r2SCAN gives CuInGeSe4 [I-4] a lattice constant a of 5.803 Å and a lattice constant c of 10.70 Å.
In the lab, TiO2 (P42/mnm) shows an ionisation energy of 8.2 eV ((110) face). PBE predicts that the (100) surface of rutile (TiO2) (film 9.3 angstroms in thickness) has an ionization energy of 7.67 eV.
PBEsol gives TaMo2SbN2 [P4mm] a volume of 13.3 Å³ per atom.
rev-vdW-DF2 gives the point defect V_Te^{0} (site 4 of 4) in SnGe4SeTe4 [Cm] (30 atoms per supercell, pure elements as reference) a formation energy of 2.32 eV.
LAK gives B substituting for Ge (site 3 of 4) in Ge2Si [P-1] (1 in 16) (remark: doubtful: it includes the strain energy of another functional's geometry) a substitution energy of 1.26 eV.
PBEsol gives Zn substituting for Pd in TiPdAlAs [Pmn21] (12.5% Zn) a density of states within about 0.4 eV of the Fermi level of 0.735 states/eV per atom.
PBE+D3(BJ) predicts that NbSeSBr2 [P-1] has a formation energy of -0.97 eV per atom.
PBEsol gives a neutral N interstitial in chalcopyrite MgSiN2 [I-42d] (32-atom cell) a net spin moment of the cell of 1 μB and a largest spin moment on one atom of 0.396 μB.